Computed values

| crystal | symmetry | case | method | remark | result | experiment |
|---|---|---|---|---|---|---|
| Rb3Tm2SbTe6 | C2/m | - | DFT-HSE06 | 4f levels left out | calculated band gap 2.5 eV | - |
| Ag6Al | C2/m | - | DFT-r2SCAN | - | states at the Fermi level 0.26 per eV per atom | - |
| K2Cr3As3 | Amm2 | - | DFT-r2SCAN | - | plasma frequency 1.44 eV; rms Fermi velocity 3.06 ×10⁵ m/s; resistivity times mean free path 75.6 ×10⁻¹⁶ Ω m²; lowest plasma frequency 0.23 eV; highest plasma frequency 2.33 eV; resistivity times mean free path along best axis 31.4 ×10⁻¹⁶ Ω m² | - |
| C11H14BrNO3 | P21 | - | r2SCAN+rVV10 shifted to the HSE06 gap | - | refractive index at 589 nm (nearly perpendicular to the bc plane) 1.61; refractive index at 589 nm (along b) 1.65; refractive index at 589 nm (at 6° from c) 1.70 | - |
| C8H12Cl2O4 | P21/c | - | r2SCAN+rVV10 shifted to the HSE06 gap | - | refractive index at 589 nm (at 36° from c) 1.56; refractive index at 589 nm (along b) 1.58; refractive index at 589 nm (at 47° from a) 1.67 | - |
| Rb2TaCl4F2 | C2/m | - | r2SCAN+rVV10 | - | energy above hull 14 meV/atom; cohesive energy 4.35 eV/atom; density 3.89 g/cm³; formation energy with spin-orbit coupling -2.459 eV/atom | - |
| C9H14EuN3O10S3 | P-1 | 151Eu Mössbauer parameters | r2SCAN+rVV10 | - | isomer shift against EuF3 (Eu) 0.3 mm/s | - |
| RbK2CdH5 | I4/mcm | - | DFT-r2SCAN | - | mean Bader charge (Rb) 0.80 e; mean Bader charge (K) 0.80 e; mean Bader charge (Cd) 0.49 e; mean Bader charge (H) -0.58 e | - |
| C7H6Br2N4Zn | P21/c | - | r2SCAN+rVV10 | - | electron density of states mass 14 m_e; effective density of conduction states at 300 K 1.3e+21 per cm³; distance to the next conduction band 0.00 eV; hole mass 3.7 m_e; hole density of states mass 8.8 m_e; effective density of valence states at 300 K 6.5e+20 per cm³ | - |
| Ca3RuC4 | C2/m | - | DFT-r2SCAN | - | states at the Fermi level 0.046 per eV per atom | - |
| BaGa4Se7 | Pc | - | r2SCAN+rVV10 shifted to the HSE06 gap | - | refractive index at 589 nm (along b) 2.67; refractive index at 589 nm (perpendicular to the ab plane) 2.71; refractive index at 589 nm (along a) 2.75 | refractive index 2.7237 (at 587.5 nm, greatest principal value, 298 K, prism) |
| ScNb4Ru5 | P4/mmm | - | DFT-r2SCAN | - | shear modulus 49.9 GPa; Young's modulus 139 GPa; Poisson ratio 0.39; density 9.63 g/cm³; hydrostatic bulk modulus 219 GPa; universal anisotropy index 1.0 | - |
| Ac4AuS7 | C2/m | - | r2SCAN+rVV10 | - | colour CIELAB (L*) 52; colour CIELAB (a*) -1; colour CIELAB (b*) -5; colour CIELAB (C*) 5 | - |
| Y2PdAu8 | Immm | - | DFT-r2SCAN | - | volume 20 Å³/atom | - |
| Pt4AgB | C2/c | - | DFT-r2SCAN | - | absorption of a small sphere in water (400 to 700 nm) 20 μm²/μm³; absorption of a small sphere in water (700 to 1350 nm) 4.4 μm²/μm³ | - |
| Y2Rh2Zn3 | C2/m | - | DFT-r2SCAN | - | interband ε2 (3 eV) 12; interband ε2 (5 eV) 6.3 | - |